First-principles data

K₄CuF₆ (I4/mmm) | HSE06 | maximum magnetic moment on an individual atom 0.84 μ_B | μ_0M_s 0.06 T
PdXe₂F₂ (I4/mmm) | r²SCAN | maximum magnetic moment on an individual atom 0.07 μ_B | μ_0M_s 0.01 T | magnitude of the spin polarisation of the Fermi-level density of states 72 % | energy of the lowest non-ferromagnetic order relative to the ferromagnetic state 6 meV per magnetic atom
KMnSe₂ (I4̄m2) | GGA-PBE | maximum magnetic moment on an individual atom 3.63 μ_B | μ_0M_s 0.43 T | magnitude of the spin polarisation of the Fermi-level density of states 100 % | energy of the lowest non-ferromagnetic order relative to the ferromagnetic state 46 meV per magnetic atom
Ni₅F₁₂ (Cmmm) | r²SCAN+U (remark: the magnetic order is undecided) | maximum magnetic moment on an individual atom 1.74 μ_B | μ_0M_s 0.25 T | energy of the lowest non-ferromagnetic order relative to the ferromagnetic state -7 meV per magnetic atom
Li3Mn4Ni4Ge4 (I-42m) | r²SCAN | maximum magnetic moment on an individual atom 3.66 μ_B | μ_0M_s 0.93 T | magnitude of the spin polarisation of the Fermi-level density of states 35 % | energy of the lowest non-ferromagnetic order relative to the ferromagnetic state 167 meV per magnetic atom
Na₃Cu₃Mn₂O₁₀ (Cm) | r²SCAN+U | maximum magnetic moment on an individual atom 2.65 μ_B | μ_0M_s 0.00 T | energy of the lowest non-ferromagnetic order relative to the ferromagnetic state -38 meV per magnetic atom
EuTaCrB₆ (Imm2) | r²SCAN (remark: the magnetic order is undecided) | maximum magnetic moment on an individual atom 6.57 μ_B | μ_0M_s 0.00 T | magnitude of the spin polarisation of the Fermi-level density of states 0.0 %
LiMn2Se2S (Cmc21) | r²SCAN | maximum magnetic moment on an individual atom 3.99 μ_B | μ_0M_s 0.75 T | magnitude of the spin polarisation of the Fermi-level density of states 100 % | energy of the lowest non-ferromagnetic order relative to the ferromagnetic state 9.3 meV per magnetic atom
ArCr₂CCl₂ (P3̄m1) | r²SCAN+rVV10 | maximum magnetic moment on an individual atom 2.39 μ_B | μ_0M_s 0.00 T | energy of the lowest non-ferromagnetic order relative to the ferromagnetic state -372 meV per magnetic atom
NaPd₈ (I4/mmm) | r²SCAN (remark: the magnetic order is undecided) | maximum magnetic moment on an individual atom 0.07 μ_B | μ_0M_s 0.05 T | magnitude of the spin polarisation of the Fermi-level density of states 1 % | energy of the lowest non-ferromagnetic order relative to the ferromagnetic state 0.0 meV per magnetic atom
Cs2AgCrS4 (I-4) | GGA-PBE | maximum magnetic moment on an individual atom 0.96 μ_B | μ_0M_s 0.05 T | magnitude of the spin polarisation of the Fermi-level density of states 100 % | energy of the lowest non-ferromagnetic order relative to the ferromagnetic state 21.5 meV per magnetic atom
LaGdSb₄ (Cmc2₁) | r²SCAN | maximum magnetic moment on an individual atom 7.10 μ_B | μ_0M_s 0.00 T | magnitude of the spin polarisation of the Fermi-level density of states 0.0 % | energy of the lowest non-ferromagnetic order relative to the ferromagnetic state -7 meV per magnetic atom
NpRu₂Si₂ (I4/mmm) | r²SCAN | maximum magnetic moment on an individual atom 3.61 μ_B | μ_0M_s 0.00 T | magnitude of the spin polarisation of the Fermi-level density of states 0.0 % | energy of the lowest non-ferromagnetic order relative to the ferromagnetic state -95 meV per magnetic atom [experiment: ordered moment = 1.5 μB (for Np)]
RbVF₃ (P6₃/mmc) | r²SCAN+rVV10 | maximum magnetic moment on an individual atom 2.17 μ_B | μ_0M_s 0.00 T | energy of the lowest non-ferromagnetic order relative to the ferromagnetic state -125 meV per magnetic atom
LiUO3 (Cmcm) | r²SCAN | maximum magnetic moment on an individual atom 0.90 μ_B | μ_0M_s 0.00 T | energy of the lowest non-ferromagnetic order relative to the ferromagnetic state -3 meV per magnetic atom
Ba₂FeAl₃O₈ (P3) | r²SCAN+U (remark: the magnetic order is undecided) | maximum magnetic moment on an individual atom 3.75 μ_B | μ_0M_s 0.27 T | energy of the lowest non-ferromagnetic order relative to the ferromagnetic state 0.0 meV per magnetic atom
RuCl2F2 (Cmmm) | r²SCAN+rVV10 | maximum magnetic moment on an individual atom 1.08 μ_B | μ_0M_s 0.00 T | energy of the lowest non-ferromagnetic order relative to the ferromagnetic state -27 meV per magnetic atom
Cs₄Pt₃Cr₃S₈ (Cmm2) | GGA-PBE | maximum magnetic moment on an individual atom 2.97 μ_B | μ_0M_s 0.00 T | energy of the lowest non-ferromagnetic order relative to the ferromagnetic state -175 meV per magnetic atom
Fe₂NBr₂ (I4/mmm) | r²SCAN+rVV10 | maximum magnetic moment on an individual atom 3.14 μ_B | μ_0M_s 0.00 T | magnitude of the spin polarisation of the Fermi-level density of states 0.0 % | energy of the lowest non-ferromagnetic order relative to the ferromagnetic state -206 meV per magnetic atom
Ba₈LaCo (P3̄m1) | r²SCAN | maximum magnetic moment on an individual atom 1.80 μ_B | μ_0M_s 0.03 T | magnitude of the spin polarisation of the Fermi-level density of states 19 %
Eu₃(PO₄)₂ (R3̄m) | r²SCAN | maximum magnetic moment on an individual atom 6.82 μ_B | μ_0M_s 1.48 T | energy of the lowest non-ferromagnetic order relative to the ferromagnetic state 2 meV per magnetic atom
Mn2Ni2Be (I4/mmm) | r²SCAN+rVV10 | maximum magnetic moment on an individual atom 3.55 μ_B | μ_0M_s 0.00 T | magnitude of the spin polarisation of the Fermi-level density of states 0.0 % | energy of the lowest non-ferromagnetic order relative to the ferromagnetic state -260 meV per magnetic atom
Mn₃AlC (Pm3̄m) | r²SCAN | maximum magnetic moment on an individual atom 2.96 μ_B | μ_0M_s 0.00 T | magnitude of the spin polarisation of the Fermi-level density of states 0.0 % | energy of the lowest non-ferromagnetic order relative to the ferromagnetic state -16 meV per magnetic atom [experiment: ordered moment = 1.25 μB (perovskite type, for Mn), saturation moment per atom = 0.726 μB (powder, 77 K, Faraday balance)]
Nd₂Fe₁₄Co₃C₃ (R3̄m) | r²SCAN (remark: 4f moments left out) | maximum magnetic moment on an individual atom 3.03 μ_B | μ_0M_s 1.73 T | magnitude of the spin polarisation of the Fermi-level density of states 38 % | energy of the lowest non-ferromagnetic order relative to the ferromagnetic state 123 meV per magnetic atom